Compound & Symmetry & System & Method & Result & experimental value \\
\hline
alpha-TiPd & - & - & DFT-LDA & Ti spin moment 0.00 μ_B & - \\
bertrandite Be4Si2O7(OH)2 & - & - & HSEsol & computed minimum direct band gap 7.94 eV & - \\
C15 HfZn2 & Fd-3m & - & rVV10 & volume 17 Å³/atom & volume 16.34 Å³/atom (diffraction) \\
rock salt ZrC & - & - & SCAN & elastic constant C33 475 GPa; elastic constant C44 164 GPa; elastic constant C66 164 GPa & C44 159 GPa (rock salt, single crystal) \\
Mo2N & I41/amd & - & r2SCANh & elastic constant C33 428 GPa; elastic constant C44 49.9 GPa; elastic constant C66 170 GPa & - \\
LuCoC2 & Amm2 & - & HSEsol & lattice constant a 3.382 Å; unit-cell parameter b 4.397 Å; unit cell dimension c 5.916 Å & a = 3.423, b = 4.489, c = 5.992 Å (orthorhombic CeNiC2-type, 298 K, Amm2 setting, single crystal XRD, on the paper's own axes) \\
calcite-type FeBO3 & - & on the r2SCAN+U structure & r2SCANh & computed band gap Eg 3.1 eV & - \\
B33 ZrPt & - & - & MS2 & lattice constant a 3.410 Å; unit-cell parameter b 10.326 Å; unit cell dimension c 4.277 Å & - \\
filled skutterudite CeFe4P12 & - & - & optB88-vdW & computed band gap Eg 0.4 eV & band gap 0.13 eV (filled skutterudite, single crystal, fit to activated behaviour) \\
BiO(IO3) & Pca21 & on the r2SCAN+rVV10 structure & QSGW & computed minimum direct band gap 4.99 eV & - \\
ilmenite NaBiO3 & R-3 & on the r2SCAN structure & HSE06 with spin-orbit coupling & computed band gap Eg 2.7 eV & band gap 2.53 eV \\
hexagonal LaBr3 & P63/m & - & r2SCAN0 & formation energy per atom -2.4 eV per atom & formation enthalpy -907.2 kJ/mol, or -2.351 eV/atom \\
Ta5Ge3 & I4/mcm & - & BEEF-vdW & volume 17 Å³/atom & - \\
beta-K2SO4-type Tl2SeO4 & - & - & r2SCAN+D4 & lattice constant a 7.917 Å; unit-cell parameter b 5.959 Å; unit cell dimension c 10.936 Å & a = 7.939, b = 6.084, c = 10.965 Å (diffraction, on the paper's own axes) \\
α-MoSi2 & I4/mmm & - & MS2 & bulk elastic modulus 218 GPa & bulk modulus 188.7 GPa (tetragonal, 298 K, sample density 5.966 g/cm3, about 95% dense) \\
B2 TiCo & Pm-3m & - & LAK & lattice constant a 3.050 Å & a = 2.993 Å (B2) \\
C15 NbCr2 & Fd-3m & - & B3LYP & volume 14 Å³/atom & volume 14.13 Å³/atom (diffraction) \\
Sr2Co2O5 & Ima2 & - & optB88-vdW & formation energy per atom -2.1 eV per atom & - \\
Eu2ZnGe2OS6 & P-421m & - & HSE06 hybrid DFT & total magnetic moment per atom 1.2 Bohr magnetons per atom & - \\
3R-AgGaO2 & - & - & vdW-DF3-opt2 & volume 12 Å³/atom & AgGaO2 (Pna21): volume 13.59 Å³/atom (293 K, diffraction) \\
Pt & - & - & HSEsol & Pt spin moment 0.56 μ_B & - \\
gamma-CuI & - & - & DFT (PBE) & elastic constant C33 50.8 GPa; elastic constant C44 21.7 GPa; elastic constant C66 21.7 GPa & C44 18.2 GPa (sphalerite) \\
cubic pyrochlore Cd2Re2O7 & - & - & revPBE+D3 & longitudinal sound velocity 5.49 km s⁻¹; vT 2.89 km s⁻¹; Debye temp. 415 K & Debye temperature 458 K \\
EuF2 & Fm-3m & - & vdW-DF2 & lattice constant a 5.949 Å & a = 5.835 Å (CaF2 type, powder, 303 K, X-ray diffraction) \\